Simulation summary

Formula  Space group  Functional  Volume [Å³/atom]  lab value
intermetallic Ti4Mo3  #12  r2SCAN  16  -
4H-PbI2  P63mc  PET-OMAD-S+D3(BJ) (machine-learned potential)  38  volume = 41.84 Å³/atom (diffraction)
Al2MoO6  P42/mnm  HSE06  10  -
In4Al2P2Sb3As  Pm  r2SCAN  29  -
YPt2Ni3  P6/mmm  HSE06  16  -
Sr2Sb2O4BrCl  #6  MACE-MPA-0 (machine-learned potential)  22  -
1T-NbS2  -  LDA  18  -
SnSSe  #216  r2SCAN  26  -
LaScO3  R3c  LDA  13  LaScO3 (Pnma): volume = 13.31 Å³/atom (diffraction)
Ga2PSb  #8  HSE06  24  -
intermetallic Zr2MnRh  #123  PBEsol  16  -
Gd2S3-type Sc2O3  -  HSE06  10  Sc2O3 (Ia-3): volume = 11.96 Å³/atom (diffraction)
MgBeSe2 (magnesium beryllium selenide)  #8  HSE06  21  -
SrCa5HfO8 (strontium calcium hafnium oxide)  #71  r2SCAN  15  -
Ti4GaC2As  #187  PBEsol  13  -
intermetallic PtAu3Pd2Cu6  #107  PBEsol  14  -
Ti6Ge2Pt  P-62m  PBEsol  16  -
AcOCl  #129  PBEsol  21  volume = 21.31 Å³/atom (diffraction)
MoPt3Pd3  P63/m  r²SCAN+rVV10  15  -
AlSiCN  #156  SCAN+rVV10  10  -
InPbClI2  #63  r²SCAN+rVV10  37  -
Sn3Ge5Se8  #8  rev-vdW-DF2  25  -
RhPd6Pt2  Immm  HSE06  15  -
TaWS3Se  Pm  vdW-DF2  22  -
Ca2MgNi2O6 (calcium magnesium nickel oxide)  #38  r2SCAN  11  -
Cd4Mg3ZnO8 (cadmium magnesium zinc oxide)  #1  MACE-MPA-0 (machine-learned potential)  14  -
Ta2Mo4B3C  #38  TM  12  -
Mg4ZnIn5  P4/mmm  PBEsol  22  -
In6Ga2TeSe7  Cm  r²SCAN+D3(BJ)  29  -
BaPtSi3 (barium platinum silicide)  #107  r2SCAN  20  -
intermetallic Zr3Pt2AuAl3  #189  r2SCAN  18  -
intermetallic Ta2Mo5  #166  r²SCAN+SOC  16  -